DFT results

According to r²SCAN+rVV10, a Ca_Ba center (18-fold site) in Ba3Ir4Ge16 [Fmmm] (1 of 6 replaced) has a density of states within about 0.4 eV of the Fermi energy of 0.413 states/eV per atom.
At the r²SCAN+rVV10 level, a neutral Ti_Mo center (site 2 of 2) in TiMo2NbSe8 [Pmm2] (24-atom host supercell) shows a density of states within about 0.4 eV of the Fermi energy of 0.549 states/eV per atom.
At the r²SCAN+SOC level, La2BiO2 [I4/mmm] shows a density of states within about 0.4 eV of the Fermi energy of 0.175 states/eV per atom.
At the DFT-PBEsol level, In3Al5P6Sb2 [Cm] shows a density of states within about 0.4 eV of the Fermi energy of 0.099 states/eV per atom.
According to BEEF-vdW, a neutral Ta vacancy (site 1 of 3) in Ta3W3Mo [Cm] (28-atom cell) has a density of states within about 0.4 eV of the Fermi energy of 0.687 states/eV per atom.
At the HISS level, Y3Zn9Al2 [C2/m] shows a density of states within about 0.4 eV of the Fermi energy of 0.349 states/eV per atom.
At the DFT-HSE06 level, Sn substituting for W in WAs2 [C2/m] (25% Sn) shows a density of states within about 0.4 eV of the Fermi energy of 0.244 states/eV per atom.
Experimentally, FePt (P4/mmm) has an ordered moment of 2.8 μB (for Fe, by neutron diffraction, on a bulk sample). At the DFT-r2SCAN level, fct iron platinum shows a density of states within about 0.4 eV of the Fermi energy of 0.617 states/eV per atom, a spin polarization near the Fermi level of -54.79 % and a largest local magnetic moment (spin contribution) of 3.234 μ_B.
According to DFT-r2SCAN, a neutral v_Ge center (site 3 of 3) in HfMn6Ge6 [P6/mmm] (39-atom host supercell) has a density of states within about 0.4 eV of the Fermi energy of 0.407 states/eV per atom, a spin polarization near the Fermi level of -15.03 %, a net spin magnetic moment per cell of 40.61 μ_B and a largest local magnetic moment (spin contribution) of 2.583 μ_B.
At the DFT-PBEsol level, a neutral C_N center in Zr2Nb2CN [P4mm] (24-atom host supercell) shows a density of states within about 0.4 eV of the Fermi energy of 0.729 states/eV per atom.
According to r²SCAN+SOC, a Sn_Ti center in Ti2In5 [P4/mbm] (1 of 8 replaced) has a density of states within about 0.4 eV of the Fermi energy of 0.584 states/eV per atom.
At the HSEsol level, Hf4In2BN [P-3m1] shows a density of states within about 0.4 eV of the Fermi energy of 0.291 states/eV per atom.
According to DFT-r2SCAN, an O_B center in TiMoB4 [P6/mmm] (1 of 16 replaced) has a density of states within about 0.4 eV of the Fermi energy of 0.297 states/eV per atom.
According to OFR2, a neutral Cu-on-Co antisite in Nb2Co3Cu [R-3m] (24-atom cell) has a density of states within about 0.4 eV of the Fermi energy of 1.363 states/eV per atom.
According to BEEF-vdW, silicon monotelluride (SiTe) [R-3m] (remark: doubtful) has a density of states within about 0.4 eV of the Fermi energy of 0.254 states/eV per atom.
At the HSEsol level, PtNi2Cu3Al6 [Fmm2] shows a density of states within about 0.4 eV of the Fermi energy of 0.183 states/eV per atom.